* hexagonal LaAuSn (P63mc, No. 186): r²SCAN ρ 9.18 g cm⁻³, formation energy ΔEcp relative to the most competing phases 16 meV/atom, E_coh 4.48 eV/atom, N(EF) 0.08 per eV per atom
* 2H-LiTaS2 (P63/mmc): r2SCAN+rVV10 calculated Eg (direct) 1.77 eV
* tetragonal TaMo2Si6 (I4/mmm, No. 139): r²SCAN ρ 7.28 g cm⁻³, formation energy ΔEcp relative to the most competing phases 33 meV/atom, E_coh 5.68 eV/atom, N(EF) 0.18 per eV per atom
* orthorhombic SrFe2O4 (Cmmm, No. 65): r2SCAN+U total magnetic moment per atom 0.0 μB/atom
* monoclinic LiSn (P2/m, No. 10): PBE cell volume per atom 21 Å³ per atom; vs measured: volume 20.53 Å³/atom (diffraction)
* orthorhombic AgVO3 (silver metavanadate) (Pbcm, No. 57): PBE E_form -1.7 eV/atom
* orthorhombic NaMnO2 (sodium manganese dioxide) (Cmcm, No. 63): r2SCAN+U+rVV10 cell volume per atom 11 Å³ per atom; vs measured: NaMnO2 (C2/m): volume 10.70 Å³/atom (diffraction)
* tetragonal Ta5Sb4 (I4/m, No. 87): PBE bulk modulus B0 107 GPa
* orthorhombic Na2MgF4 (Cmmm, No. 65): r²SCAN calculated Eg (direct) 7.56 eV
* cubic TmTl (Pm-3m, No. 221): PBE (remark: 4f moments left out) total magnetic moment per atom 0.0 μB/atom
* tetragonal CsIr2SbAs (P4/nmm, No. 129): r²SCAN total magnetic moment per atom 0.0 μB/atom
* orthorhombic K3CrO(CO3)2 (Cmmm, No. 65): r2SCAN+U cell volume per atom 14 Å³ per atom
* SrPt2Ge2 (P4/nmm): r²SCAN cell volume per atom 20 Å³ per atom
* monoclinic WBr2Cl2 (P2/c, No. 13): r²SCAN ρ 4.61 g cm⁻³, E_coh 3.41 eV/atom
* cubic Li3VO4 (lithium orthovanadate) (P-43m, No. 215): HSE06 calculated band-gap energy 5.5 eV; vs measured: Li3VO4 (Pmn21): optical gap 3.87 eV (single crystal, UV-visible transmission edge)
* tetragonal Tl2CuMnFeS4 (P4222, No. 93): r2SCAN+rVV10 E_form -0.6 eV/atom
* rhombohedral ScOCl (scandium oxychloride) (R-3m, No. 166): HSE06 calculated Eg (direct) 5.99 eV
* Ta2SeI6 (P-1): r2SCAN+rVV10 ρ 6.17 g cm⁻³, formation energy ΔEcp relative to the most competing phases 29 meV/atom, E_coh 3.70 eV/atom
* monoclinic Bi2MnGaO6 (C2/c, No. 15): r2SCAN+U+rVV10 cell volume per atom 12 Å³ per atom
* monoclinic double perovskite strontium cobalt tungstate: r2SCAN+U cell volume per atom 12 Å³ per atom; vs measured: volume 12.39 Å³/atom (diffraction)
* orthorhombic Na2AgBi (Cmme, No. 67): r2SCAN+rVV10 modulus of rigidity (G) 12 GPa, tensile modulus 32 GPa
* tetragonal CaCu4MgO8 (I-4, No. 82): PBEsol E_form -1.3 eV/atom
* POI3 (Pnma): r2SCAN+D4 cell volume per atom 35 Å³ per atom
* Sr2CuCoO4 (Pmmm): r²SCAN ρ 5.65 g cm⁻³, formation energy ΔEcp relative to the most competing phases 84 meV/atom, E_coh 4.93 eV/atom